Computed values

| Crystal | Space group | experimental value | Method | Remark | Result |
|---|---|---|---|---|---|
| LaOBr | P213 | LaOBr (P4/nmm): volume = 21.31 Å³/atom (diffraction) | HSEsol | - | mean atomic volume 22.0 Å³/atom |
| CsMnFeSe$_3$ | No. 20 | - | HSE06 hybrid DFT | - | calculated band gap 1.53 eV |
| AgSe$_2$ | No. 58 | - | r2SCAN meta-GGA | - | mean atomic volume 23.5 Å³/atom |
| hexagonal CdSO4 | P6_222 | - | evGW0 from PBE | - | E$_g$^dir (evGW₀) 6.74 eV |
| NaVWO$_6$ | No. 2 | - | r2SCAN meta-GGA | - | mean atomic volume 12.9 Å³/atom |
| RbCdAs | No. 129 | - | HSE06 hybrid DFT | - | calculated band gap 0.82 eV |
| RbAuSi$_4$As$_4$ | No. 10 | - | r2SCAN+rVV10 | - | crystal density 4.66 g cm⁻³; cohesive energy of the solid 3.82 eV/atom |
| LiVO$_2$ | No. 227 | - | r2SCAN meta-GGA | - | mean atomic volume 8.7 Å³/atom |
| ZnIrF$_6$ | No. 148 | - | r2SCAN meta-GGA | - | crystal density 6.20 g cm⁻³; energy above the convex hull of competing phases -54 meV atom⁻¹; cohesive energy of the solid 3.75 eV/atom |
| PrPt$_2$O$_4$ | No. 88 | - | DFT (PBE) | - | crystal density 10.64 g cm⁻³; energy above the convex hull of competing phases -18 meV atom⁻¹; DOS at the Fermi level 0.59 per eV per atom |
| KFeO$_3$ | No. 227 | - | r2SCAN+U | - | heat of formation -1.20 eV/atom |
| Cs4Pb5 | I4 | - | r2SCAN meta-GGA | - | mean atomic volume 52.1 Å³/atom |
| Co$_8$O(PO$_4$)$_4$Cl$_3$ | No. 1 | - | r2SCAN+U | - | crystal density 3.97 g cm⁻³; energy above the convex hull of competing phases 31 meV atom⁻¹ |
| LaAsP$_4$ | No. 2 | - | r2SCAN meta-GGA | - | mean atomic volume 22.2 Å³/atom |
| KCd(CO$_3$)F | No. 188 | - | HSE06 hybrid DFT | - | heat of formation -1.84 eV/atom |
| Ba$_2$Hg$_4$CdIn | No. 166 | - | r2SCAN meta-GGA | - | net magnetic moment μ 0.00 μ_B/atom |
| CaZr(BO3)2 | R-3 | - | r2SCAN meta-GGA | - | calculated minimum vertical gap between the valence and conduction bands 5.05 eV |
| Y$_2$MnCo$_3$ | No. 15 | - | r2SCAN meta-GGA | - | heat of formation -0.10 eV/atom |
| SbBO$_3$ | No. 9 | - | r2SCAN+D4 | - | mean atomic volume 15.6 Å³/atom |
| Mn$_7$Fe$_2$O$_{10}$ | No. 3 | - | r2SCAN+U | the magnetic order is undecided | net magnetic moment μ 0.26 μ_B/atom |
| CaAlSiH | No. 156 | - | r2SCAN+rVV10 | - | mean atomic volume 17.3 Å³/atom |
| Ta$_3$FeC$_3$ | No. 129 | - | r2SCAN meta-GGA | - | max. atomic moment 2.58 μ_B; saturation magnetization 0.00 T; unsigned degree of spin polarisation at E$_F$ 0.0 %; magnetic energy difference ΔE = E$_{other}$ − E$_{FM}$ (lowest-energy other order) -6 meV per magnetic atom |
| KNa2CuO2 | I4mm | - | DFT (PBE) | - | shear modulus G 7.1 GPa; Young's modulus 20 GPa |
| AgPbF$_4$ | No. 140 | - | r2SCAN meta-GGA | - | crystal density 6.83 g cm⁻³; energy above the convex hull of competing phases -15 meV atom⁻¹; cohesive energy of the solid 3.50 eV/atom |
| KMn$_2$F$_6$ | No. 227 | - | DFT (PBE) | - | mean atomic volume 16.6 Å³/atom |
| Lu$_3$Ag$_3$Sn$_2$Se$_8$ | No. 166 | - | HSE06 hybrid DFT | - | calculated minimum vertical gap between the valence and conduction bands 0.78 eV |
| Ni3Fe3Se5S3 | Cm | - | r2SCAN meta-GGA | - | crystal density 5.46 g cm⁻³; cohesive energy of the solid 3.96 eV/atom; DOS at the Fermi level 0.337 per eV per atom |
| CeRuOs | Imma | - | r2SCAN meta-GGA | - | heat of formation -0.26 eV/atom |
| Li$_2$CoMn$_3$O$_8$ | No. 160 | - | r2SCAN meta-GGA | - | crystal density 4.54 g cm⁻³; energy above the convex hull of competing phases 23 meV atom⁻¹; cohesive energy of the solid 4.89 eV/atom |
| PtF$_4$ | No. 64 | - | r2SCAN+rVV10 | - | calculated band gap 0.51 eV |
| KCr$_3$O$_8$ | No. 12 | - | r2SCAN+U | - | crystal density 3.02 g cm⁻³; energy above the convex hull of competing phases -24 meV atom⁻¹ |
| Cu$_3$PaS$_4$ | No. 215 | - | r2SCAN meta-GGA | - | mean atomic volume 23.4 Å³/atom |